Computed values

Ba2AlBiO6 (Fm-3m) was studied in SevenNet-0 (machine-learned potential), where its volume equals 14.1 Å³ per atom. CdP2 (Pna2_1) (-1% [010] uniaxial strain) was studied in DFT-PBEsol, where its volume equals 22.7 Å³ per atom. When unstrained CdP2 (Pna21) is measured, the volume is 23.07 Å³/atom (diffraction). Within DFT-PBEsol, Cd3Mg2S4Se (Imm2) ((001)-plane biaxial strain: +0.75%) is found to have a volume of 24.6 Å³ per atom. ordered Ba5In0.5Ga0.5 (I4/mmm) was studied in DFT-r2SCAN, where its volume equals 56.1 Å³ per atom. Within DFT-r2SCAN, V6PtNi (Pm-3) is found to have a volume of 13.1 Å³ per atom. BiOsBa2O6 (R-3) (at 3 gigapascals) was studied in HISS (remark: not the ground state), where its volume equals 14.8 Å³ per atom. Within PET-OMat-S+D3(BJ) (machine-learned potential), Zn5CdTe6 (R3m) is found to have a volume of 29.2 Å³ per atom. Sr2Ca2Zn2BiAs3 (Cm) was studied in BEEF-vdW, where its volume equals 27.6 Å³ per atom. ordered CdSe0.125Te0.875 (P-42m) was studied in DFT-PBEsol, where its volume equals 33.4 Å³ per atom. Within BEEF-vdW, B27 TiSi ((001)-plane biaxial strain: +0.5%) is found to have a volume of 14.9 Å³ per atom. Within OFR2, MgAuCa2 (P4/mmm) is found to have a volume of 25.5 Å³ per atom. Within MACE-MPA-0 (machine-learned potential), InAgAuSn (I-4m2) is found to have a volume of 21.7 Å³ per atom. Within DFT-r2SCAN, ordered YTe0.5Se1.5 (P-4m2) is found to have a volume of 24.6 Å³ per atom. Within DFT-PBEsol, InAgCa2Te4 (I-42m) is found to have a volume of 37.8 Å³ per atom. NiRhIrHf (Pmmm) was studied in DFT-r2SCAN, where its volume equals 14.4 Å³ per atom. Si2CGe (Pmn2_1) (+1.2% [010] uniaxial strain) was studied in DFT (LDA), where its volume equals 14.3 Å³ per atom. Ga2Ca2O5 (Ima2) was studied in DFT-PBEsol, where its volume equals 12.0 Å³ per atom. CaZrIr2 (P4/mmm) (-1.5% biaxial strain in the (001) plane) was studied in SOGGA, where its volume equals 17.9 Å³ per atom. ZnAuY2 (Pm) was studied in DFT-HSE06, where its volume equals 23.7 Å³ per atom. Within DFT-r2SCAN, InBiO3 (Cm) is found to have a volume of 16.2 Å³ per atom. Experimentally, InBiO3 (Pna21) has a volume of 13.99 Å³/atom (diffraction). Within DFT-PBEsol, AuBaAs (P6_3/mmc) is found to have a volume of 26.7 Å³ per atom. ordered W0.75Mo0.25 (Cmmm) was studied in SevenNet-l3i5 (machine-learned potential), where its volume equals 16.1 Å³ per atom. Ga5InN6 (P3m1) was studied in revPBE0, where its volume equals 12.2 Å³ per atom. BaSe2 (I4/mmm) was studied in PET-MAD-S 1.6 (machine-learned potential), where its volume equals 33.2 Å³ per atom. Experiment gives BaSe2 (C2/c) a volume of 33.10 Å³/atom (diffraction). Cu2SrBaSi2 (P-3m1) was studied in r2SCAN+SOC, where its volume equals 23.8 Å³ per atom. Within DFT-r2SCAN, TiBaSe3 (P4mm) is found to have a volume of 26.2 Å³ per atom. Sc2TeSe (R-3m) was studied in PET-OMat-S (machine-learned potential), where its volume equals 23.1 Å³ per atom. FeCs2F5 (P4/mmm) was studied in DFT-HSE06, where its volume equals 22.5 Å³ per atom. C2NbMo3 (P-3m1) was studied in DFT-HSE06, where its volume equals 12.6 Å³ per atom. Y3Rh2Ag (P4/mmm) (+1.5% biaxial strain in the (001) plane) was studied in DFT-r2SCAN, where its volume equals 21.5 Å³ per atom. Within DFT-r2SCAN, TiLaAs2 (R-3m) is found to have a volume of 22.6 Å³ per atom. Ta6O (C2/m) ((001)-plane biaxial strain: -2.4%) was studied in DFT-PBEsol, where its volume equals 15.6 Å³ per atom.